Benchmark for C6H4INS2 (P212121)

Volume. Calculations give 14.05 Å³/atom with r²SCAN+rVV10. Measurements give 14.65 Å³/atom (295 K, diffraction).